DFT results

Crystal & Space group & System & Functional & Remark & Result & observed \\
\hline
LaNiCdSi & Cmmm & - & SevenNet-0 (machine-learned potential) & without LO-TO splitting & top zone-centre optical mode 338 1/cm & - \\
monoclinic ordered Hf$_{0.25}$Ti$_{0.75}$O$_{2}$ & C2/m & +0.75% uniaxial strain along [001] & PBE & - & calculated E$_{g}$ (direct) 1.963 eV & - \\
hexagonal zirconium diphosphide & P6/mmm & on the lattice of YP2 & PBEsol & - & average nearest-neighbor distance 2.590 Å; mean Zr-site bond distance (CN = 12) 3.011 Å & - \\
B2 AlRu & Pm-3m & -2% uniaxial strain along [111] & SevenNet-l3i5 (machine-learned potential) & without LO-TO splitting & top zone-centre optical mode 278 1/cm & - \\
monoclinic PbZn$_{5}$S$_{3}$Se$_{3}$ & Cm & - & PET-MAD-S 1.6+D3(BJ) (machine-learned potential) & without LO-TO splitting & top zone-centre optical mode 346 1/cm & - \\
delafossite AuAlO$_{2}$ & R-3m & - & LDA & - & electron effective mass 0.55 m_e & - \\
trigonal VSSe & P3m1 & +0.8% biaxial strain in the (0001) plane & LDA & doubtful & net magnetic moment μ 0.00 μ_B/atom & - \\
zinc-blende gallium(III) nitride & F-43m & +1.2% biaxial strain in the (110) plane & PBE & - & min. optical phonon freq. at Γ (imag. as negative) 499.6 1/cm & - \\
hexagonal lanthanum aluminum oxide & P6$_{3}$/mmc & - & SevenNet-l3i5 (machine-learned potential) & - & relative energy vs. the I4/mcm polymorph 216.4 meV per atom & - \\
cubic perovskite lead metastannate & - & started as Pmmm & PBE & - & D$_{calc}$ 8.855 g/cm3; average nearest-neighbor distance 2.233 Å; lattice constant a 4.124 Å; d$_{min}$(Pb–any atom) 2.916 Å & PbSnO3 (phase not stated): density = 8.1 g/cm³ \\
orthorhombic monosilane & Cmcm & - & LDA & - & ΔH$_{f}$ 0.25 eV/atom & - \\
hcp Co & P63/mmc & +2% uniaxial strain along [0001] & PBEsol & - & net magnetic moment μ 1.58 μ_B/atom & unstrained Co (P63/mmc): saturation moment per atom = 1.72 μB (single crystal, Magnetization curves down to 2.4 K) \\
tetragonal Zr$_{2}$CO & P4/mmm & - & MACE-MPA-0 (machine-learned potential) & - & arithmetic mean of the Voigt and Reuss shear moduli 115.4 GPa; Hill-averaged Young's modulus 300.4 GPa; c$_{11}$ 401.0 GPa; c$_{12}$ 207.8 GPa; c$_{13}$ 141.3 GPa; c$_{33}$ 487.7 GPa & - \\
tetragonal TiCoGa$_{5}$ & P4/mmm & -2% uniaxial strain along [001] & PET-OMAD-S (machine-learned potential) & - & energy difference ΔE with respect to the unstrained lattice 1.939 meV per atom; axial stress under uniaxial loading (tensile positive) -2.113 GPa & - \\
cubic Sr$_{2}$HfPbO$_{6}$ & Fm-3m & - & r²SCAN+rVV10 & - & electron effective mass 0.34 m_e & - \\
orthorhombic Li$_{2}$PdO$_{2}$ & Immm & +1% biaxial strain in the (100) plane & PBE & - & static k value 12.1 & - \\